{"formula": "(010) Zn2SSe surface", "sg": "#8", "case": "thickness t = 9.7 Å", "xc": "DFT-PBEsol", "electron affinity (EA) [eV]": 3.75}
{"formula": "(11-20) InGaSbBi surface", "sg": "#160", "case": "thickness t = 4.5 Å", "xc": "DFT-PBEsol", "electron affinity (EA) [eV]": 3.78}
{"formula": "CdHg2Te3", "case": "slab model of the (010) surface, slab thickness ca. 14 Å, Miller indices {110} referred to the underlying cubic lattice", "xc": "DFT-HSE06", "electron affinity (EA) [eV]": 4.19}
{"formula": "In4GaP5", "sg": "R3m", "case": "(11-20) surface, 6.2 Å film", "xc": "DFT-r2SCAN", "electron affinity (EA) [eV]": 4.55}
{"formula": "BN", "sg": "#187", "case": "2D sheet, N = 2 layers", "xc": "HSE06@PBE", "remark": "doubtful", "electron affinity (EA) [eV]": 0.96, "measured": "BN (cubic, F-43m): electron affinity = -0.3 eV"}
{"formula": "2H-MoTe2", "sg": "#194", "case": "2D sheet, 1L nanosheet", "xc": "vdW-DF-cx", "electron affinity (EA) [eV]": 3.90, "measured": "MoTe2 (P63/mmc): electron affinity = 4.14 eV (film, 5.6 nm, UPS valence edge combined with the Tauc gap)"}
{"formula": "(11-20) MgZnO2 surface", "sg": "#156", "case": "thickness t = 4.9 Å", "xc": "HSE06@PBE", "electron affinity (EA) [eV]": 3.17}
{"formula": "(11-20) Cd2SSe surface", "sg": "#160", "case": "thickness t = 6.3 Å", "xc": "DFT-PBE", "electron affinity (EA) [eV]": 4.04}
{"formula": "(11-20) InGa4P3As2 surface", "sg": "#160", "case": "thickness t = 6.0 Å", "xc": "DFT-PBE", "electron affinity (EA) [eV]": 4.74}
{"formula": "matlockite (PbFCl)", "sg": "P4/nmm", "case": "(100) surface, 8.1 Å film", "xc": "DFT-HSE06", "electron affinity (EA) [eV]": 2.50}
{"formula": "(10-10) wurtzite AlAs surface", "sg": "#186", "case": "thickness t = 13.9 Å", "xc": "DFT-r2SCAN", "electron affinity (EA) [eV]": 3.75, "measured": "AlAs (F-43m): electron affinity = 3.5 eV (approximate value)"}
{"formula": "(110) Li4NH surface", "sg": "#88", "case": "thickness t = 5.1 Å", "xc": "HSE06@PBE", "electron affinity (EA) [eV]": 1.50}
{"formula": "(11-20) Ga4P2AsSb surface", "sg": "#160", "case": "thickness t = 6.0 Å", "xc": "DFT-PBEsol", "electron affinity (EA) [eV]": 4.91}
{"formula": "(11-20) CsRbTiF6 surface", "sg": "#156", "case": "thickness t = 6.0 Å", "xc": "DFT-HSE06", "electron affinity (EA) [eV]": 2.06}
{"formula": "Zn2SeTe", "sg": "R3m", "case": "(11-20) surface, 6.3 Å film", "xc": "DFT-PBE", "electron affinity (EA) [eV]": 3.72}
{"formula": "(100) SnSiO4 surface", "sg": "#31", "case": "thickness t = 4.4 Å", "xc": "DFT-PBE", "electron affinity (EA) [eV]": 6.62}